Calculated properties

| Formula | Symmetry | Case | Theory | Result | lab value |
|---|---|---|---|---|---|
| mercury thioindate thiospinel | - | - | HSE | calculated minimum vertical gap between the valence and conduction bands 1.78 eV | smallest direct gap = 1.75 eV (optical reflection) |
| Pt$_{13}$As$_{2}$S$_{24}$ | C2/m, no. 12 | - | r²SCAN | formation energy per atom -0.44 eV atom⁻¹ | - |
| KIr4O8 | I4/m | (100) surface | GGA-PBEsol | surface energy per unit area 1.05 J/m2 | - |
| NiPd4In5 | P4/mmm | compare: mixture | LDA against the same mixture relaxed again | LDA decomposition energy (compound minus competing-phase mixture) 18 meV/atom | - |
| TaV$_{3}$O$_{10}$ | P4/n, no. 85 | - | r²SCAN+rVV10 | minimum optical vibrational frequency 69 cm⁻¹; highest zone-centre vibrational frequency including the LO shift 1052 cm⁻¹ | - |
| LuSe2 | Pnma | - | vdW-DF-cx | magnetization M 0.00 μ_B/atom | - |
| Na$_{8}$InGa$_{17}$(N$_{3}$)$_{8}$N$_{18}$ | Pm, no. 6 | - | r²SCAN | formation energy per atom -0.34 eV atom⁻¹ | - |
| C40 TaSi2 | P6222 | (20-21) surface | r²SCAN+rVV10 | WF 4.49 eV | TaSi2 (P6222): work function = 4.71 eV (298 K) |